{"formula": "hcp iridium", "sg": "P63/mmc, No. 194", "case": "under 15 GPa pressure", "xc": "r2SCAN", "volume [Å³/atom]": 13.8, "measured": "Ir (Fm-3m) at ambient pressure: volume = 14.15 Å³/atom (diffraction)"}
{"formula": "HfZr3N4", "sg": "Pm-3m, No. 221", "xc": "SevenNet-0 (machine-learned potential)", "volume [Å³/atom]": 12.2}